First-principles data

* trigermanium tetranitride (P31c, #159), neutral Ge vacancy (V_Ge) (site 2 of 2), 28-atom supercell: r2SCAN (remark: doubtful) largest spin moment on one atom 0.654 μB
* CdCl2-type nickelous chloride, two-dimensional (2D) nanosheet, 1L nanosheet: PBE+D3(BJ) largest spin moment on one atom 1.474 μB
* sodium thiochromite (P-3m1, #164), (11-20) slab, 7.0 Å thick: PBE+U largest spin moment on one atom 3.164 μB
* scandium gallium aluminum nitride Sc3Ga2AlN6 (Cm, #8), neutral Ga vacancy (V_Ga) (site 2 of 2), 36-atom supercell: rev-vdW-DF2 largest spin moment on one atom 0.449 μB
* CsNiCl3-type cesium cadmium tribromide, Ag dopant on a Cd site (Ag_Cd), 1/6 substitution: LDA largest spin moment on one atom 0.250 μB
* hafnium zirconium vanadium sulfide HfZrV2S8 (P1, #1): LDA largest spin moment on one atom 1.145 μB
* VSeTe (P-3m1): LDA largest spin moment on one atom 0.730 μB
* rhombohedral bismuth iron oxide: LDA (remark: not the ground state) largest spin moment on one atom 3.266 μB; vs experimental value: ordered moment 3.9 μB (for Fe, give or take 0.2, including the spin that spreads onto neighbouring oxygen, at 5 K, by inelastic neutron scattering, on a single crystal)
* sodium lithium tantalum oxide NaLiTa2O6 (R3, #146), Ti dopant on a Ta site (Ti_Ta) (site 2 of 2), 1/8 substitution: PBE largest spin moment on one atom 0.134 μB
* rhenium silver chloride ReAg2Cl6 (R-3, #148): r²SCAN+rVV10 (remark: not the ground state) largest spin moment on one atom 1.854 μB
* titanium gallium oxide TiGa3O6 (R3, #146): PBEsol largest spin moment on one atom 0.757 μB
* magnesium cadmium mercury telluride Mg2CdHgTe4 (P1, #1), neutral Hg vacancy (V_Hg), 32-atom supercell: PBEsol largest spin moment on one atom 0.010 μB
* O'3-sodium nickel dioxide (C2/m, #12), (100) slab, 10.0 Å thick: r2SCAN largest spin moment on one atom 0.855 μB
* nickel tungsten oxide (P2/c, #13), (001) slab, 9.8 Å thick: HSE06 largest spin moment on one atom 1.725 μB
* BaFe2P2O8 (P-1), (100) surface, 4.0 Å film: vdW-DF-C09 largest spin moment on one atom 3.550 μB
* yttrium indium nitride Y3InN4 (R-3m, #166), neutral In vacancy (V_In), biaxially strained by +1.2% in the (0001) plane ({111} in cubic notation), cell of 32 atoms: PBE largest spin moment on one atom 0.123 μB
* ordered Ga0.6Al0.4N (R3m, #160), neutral Al vacancy (V_Al) (site 2 of 2), 40-atom supercell: PBEsol largest spin moment on one atom 0.428 μB
* ordered HfS1.5Se0.5 (P3m1, #156), neutral Se vacancy (V_Se), 24-atom supercell: PBEsol largest spin moment on one atom 0.001 μB
* lutetium iron aluminum oxide LuFeAlO4 (Cm, #8): AM05 largest spin moment on one atom 3.251 μB
* NiSnO2Cl2 (Pmm2): rev-vdW-DF2 largest spin moment on one atom 1.503 μB
* EuPb3Te4 (Pm-3m): PBE largest spin moment on one atom 6.593 μB
* MnNiCl2I2 (Cm, #8), two-dimensional (2D) nanosheet, 2-layer stack: LDA largest spin moment on one atom 4.456 μB
* HfSiC2, (11-20)-cut slab, thickness t ≈ 10 Å (ordered-cell indices), V substitution at the outermost Hf sites: vdW-DF-cx largest spin moment on one atom 0.811 μB
* lithium rhodium fluoride LiRhF6 (R-3, #148): PBE largest spin moment on one atom 1.156 μB